{"formula": "LiGaS2", "sg": "P-4m2, tetragonal", "xc": "PBEsol+D3(BJ)", "remark": "doubtful", "hole eff. mass (directional harmonic avg.) [m0]": 0.634}
{"formula": "TiNiSn", "sg": "P63/mmc, hexagonal", "xc": "PET-OMat-S (machine-learned potential)", "average volume per atom [A^3/atom]": 16.0, "experiment": "TiNiSn (F-43m): volume = 17.44 Å³/atom (diffraction)"}
{"formula": "Ir3Mg", "sg": "Cmmm, orthorhombic", "xc": "rVV10", "DOS within ~0.2 eV of EF [states/eV per atom]": 0.857, "average band velocity magnitude at EF [10⁵ m/s]": 4.601}
{"formula": "SiBiTe3", "sg": "R-3, rhombohedral", "xc": "HSE06+D3(BJ)", "calculated direct gap Eg,dir [eV]": 1.047, "hole eff. mass (directional harmonic avg.) [m0]": 0.269, "arithmetic mean of the Voigt and Reuss shear moduli [GPa]": 19.09, "polycrystalline Young's modulus (Hill) [GPa]": 47.71, "stiffness matrix element C11 [GPa]": 72.82, "stiffness matrix element C12 [GPa]": 20.82, "experiment": "band gap = 0.25 eV (infrared absorption edge)"}
{"formula": "Pt2Au3", "sg": "R-3m, rhombohedral", "case": "-1% equibiaxial strain in (0001)", "xc": "MACE-MPA-0 (machine-learned potential)", "energy relative to the unstrained structure [meV/atom]": 2.754, "mean biaxial stress (tension positive) [GPa]": -2.706}
{"formula": "33R-SiC", "sg": "R3m", "case": "-0.5% biaxial strain in the (11-20) plane", "xc": "r²SCAN", "remark": "without LO-TO splitting", "highest Γ-point phonon frequency [1/cm]": 978, "experiment": "unstrained SiC (3-layer polytype, F-43m): highest zone-centre phonon = 795 cm⁻¹ (Raman)"}
{"formula": "NbRuCo2", "sg": "P4/mmm, tetragonal", "case": "applied [001]–[110] shear of +4.5%", "xc": "r²SCAN", "DOS within ~0.2 eV of EF [states/eV per atom]": 0.911, "average band velocity magnitude at EF [10⁵ m/s]": 3.532, "energy relative to the unstrained structure [meV/atom]": 14.11, "shear stress [GPa]": 7.992}
{"formula": "HfCu5Al", "sg": "P4/mmm, tetragonal", "xc": "LDA", "DOS within ~0.2 eV of EF [states/eV per atom]": 0.337}
{"formula": "MoCo2B2", "sg": "I4/mmm, tetragonal", "xc": "PET-OMat-S (machine-learned potential)", "bulk elastic modulus [GPa]": 280}
{"formula": "HfSnSe4", "sg": "P-3m1, trigonal", "case": "SL with (m, n) = (1, 1)", "xc": "r2SCAN+D3(BJ)", "remark": "doubtful: two programs disagree under rVV10", "direction-averaged lattice contribution to the thermal conductivity at 300 K [W/(m·K)]": 7.295, "c-axis component of the lattice thermal conductivity tensor at 300 K [W/(m·K)]": 1.282, "Tr(κL)/3 at 300 K with zero isotopic mass variance [W/(m·K)]": 7.426}
{"formula": "GaInP2", "sg": "C2/m", "xc": "r²SCAN", "E_form [eV/atom]": -0.29}
{"formula": "In2AlGaB2Sb6", "sg": "P1, triclinic", "xc": "LDA", "remark": "doubtful: it includes the strain energy of another functional's geometry", "E_form [eV/atom]": 0.16}
{"formula": "Ba2Ag5SbSe5S", "sg": "Cm, monoclinic", "xc": "r²SCAN", "average volume per atom [A^3/atom]": 25.6}
{"formula": "K3Au3H4F2", "sg": "Cm, monoclinic", "xc": "PBEsol", "average electronic part of the relative permittivity": 3.422, "static refractive index n(0) averaged over directions": 1.850}
{"formula": "ordered Ge0.5Si0.5O2", "sg": "Cmmm, orthorhombic", "case": "applied [001]–[100] shear of +1.5%", "xc": "rMGGAC", "calculated direct gap Eg,dir [eV]": 4.170}
{"formula": "NiAgIn", "sg": "F-43m, cubic", "xc": "r²SCAN", "density ρ [g/cc]": 8.518, "average nearest-neighbor distance ⟨dNN⟩ [Å]": 2.612, "cell parameter a [Å]": 6.031, "mean Ag-site bond distance (CN = 4) [Å]": 2.612}